DFT results

Hf3AlN [Cmcm, orthorhombic] by HISS → calculated band gap 0.00 eV
PtTa2Te6 [C2/m, monoclinic], under an applied pressure of 1 GPa by r2SCAN+D3(BJ) → calculated band gap 0.00 eV
wurtz-stannite copper zinc germanium selenide, under biaxial strain of +1.6% in the (100) plane, other dimensions fixed by PBEsol → calculated band gap 0.00 eV [lab value: unstrained Cu2ZnGeSe4 (phase not stated): band gap = 1.57 eV (300 K, direct, average or recommended value)]
La2Pd5PtSi [Cm], on the lattice of Y2Pd5PtSi by PBEsol → calculated band gap 0.00 eV
Hf3SnSe7Te [P3m1, trigonal], (0001) in-plane biaxial strain of +0.8% by HSE06 → calculated band gap 0.00 eV
Sr3Ti2O7 [Imm2, orthorhombic], same cell size and shape as Ca3Ti2O7 by HSE06 → calculated band gap 3.45 eV [lab value: unstrained Sr3Ti2O7 (I4/mmm): band gap = 3.44 eV (powder, 295 K, diffuse reflectance)]
Zr2Nb3CrN6 [P3m1], spins alternating (0001) planes by HSE06 → calculated band gap 0.00 eV
Cd2Pb2SeTe3 [Fmm2] by LDA → calculated band gap 0.45 eV
YAgSe2 [R-3m, rhombohedral], same cell size and shape as ScAgSe2 by rVV10 → calculated band gap 1.08 eV
C4H9NO2Se [P-1, triclinic], under an applied pressure of 6 GPa by LDA → calculated band gap 3.14 eV
GaAl3BP5 [R3m, rhombohedral], (10-10) in-plane biaxial strain of +1% by HSE06 → calculated band gap 1.79 eV
HfO2 [Pca21], +3.38% shear strain between [010] and [001] by HISS+SOC → calculated band gap 6.89 eV [lab value: HfO2 (phase not stated): band gap = 5.6 eV (approximate, gate dielectric)]
LiNbO3-type ZnGeO3 [R3c], at 1.5 GPa by LDA → calculated band gap 1.83 eV
InNbS3 [P21/m, monoclinic], under biaxial strain of +1% in the (100) plane, other dimensions fixed by rev-vdW-DF2 → calculated band gap 0.00 eV
CsPbSiO3F [P-6m2, hexagonal], same cell size and shape as CsPbCO3F by GW (G0W0@HSE06) → calculated band gap 5.49 eV
orthorhombic CsPbBr3 [Pnma], -1% biaxial strain in the (010) plane by r2SCAN+rVV10 → calculated band gap 3.17 eV
PbSnTeSe [Pmm2, orthorhombic] by vdW-DF → calculated band gap 0.17 eV
Fe3PtNi2 [Pmma] by HSE06 → calculated band gap 0.00 eV
V10Ru [C2/m, monoclinic], under biaxial strain of +2% in the (001) plane, other dimensions fixed by HSE06 → calculated band gap 0.00 eV
Nb2Mo3Se10 [Cm, monoclinic], under an applied pressure of 1 GPa by r2SCAN+D3(BJ) → calculated band gap 0.00 eV
Ca3SiO [Imma, orthorhombic], ε_[100] = -1%, uniaxial by HSEsol → calculated band gap 0.52 eV [lab value: unstrained Ca3SiO (Imma): band gap = 0.87 eV (powder, diffuse reflectance)]
sulfur (S) [P21/c, monoclinic], (100) in-plane biaxial strain of -2.4% by r2SCAN+D3(BJ) → calculated band gap 2.48 eV [lab value: unstrained S (Fddd): band gap = 2.6 eV (300 K)]
K2ZrPoO6 [Fm-3m, cubic] by HSE06 → calculated band gap 2.08 eV
tantalum diboride (TaB2) [R-3m, rhombohedral] by HSE06 → calculated band gap 0.00 eV [lab value: TaB2 (P6/mmm): band gap = 0 eV (metallic, no gap)]
IrNiCu2 [C2/m, monoclinic], (100) in-plane biaxial strain of -2% by HSE06 → calculated band gap 0.00 eV
ordered Fe3Sn0.5Ge0.5 [P4/mmm, tetragonal] by PBEsol → calculated band gap 0.00 eV
vanadium disulfide (VS2) [P42/mnm, tetragonal], sheared by +3.38% between the [001] and [110] axes by rSCAN → calculated band gap 0.00 eV
FeCo3Si2 [C2/m, monoclinic] by HSE12s → calculated band gap 0.00 eV
Zr2Co4MgZn [Amm2, orthorhombic] by HISS → calculated band gap 0.00 eV
Ba3CaGe2O9 [P-3m1], on the lattice of Ba3CaSn2O9 by PBEsol → calculated band gap 0.00 eV
Ce4Pt3GeIn2 [Amm2] by HSE06 → calculated band gap 0.00 eV
ScMnPd2 [P4/mmm] by MS1 → calculated band gap 0.00 eV